Computed values

| crystal | symmetry | functional | net magnetic moment μ [Bohr magnetons per atom] | experiment |
|---|---|---|---|---|
| UCoGe | P63/mmc | LDA | 0.45 | UCoGe (orthorhombic TiNiSi-type, Pnma): saturation moment per atom 0.02333 μB (2 K, magnetization) |